β′-Ni2TiAl: calculated and measured properties

Lattice constant a. Calculations give 5.768 Å with LDA, 5.997 Å with vdW-DF2, 5.845 Å with HSE06, 5.927 Å with LAK, 5.824 Å with r2SCAN0, 5.841 Å with vdW-DF-cx, 5.934 Å with revPBE, 5.847 Å with r2SCAN, 5.827 Å with PBEsol, 5.898 Å with PBE, 5.843 Å with PBE0, 5.825 Å with AM05, 5.832 Å with r2SCAN+rVV10 and 5.795 Å with HSEsol. Experiment gives 5.895 Å (Heusler, fully ordered, Guinier X-ray powder diffraction) and 5.865 Å (L2_1).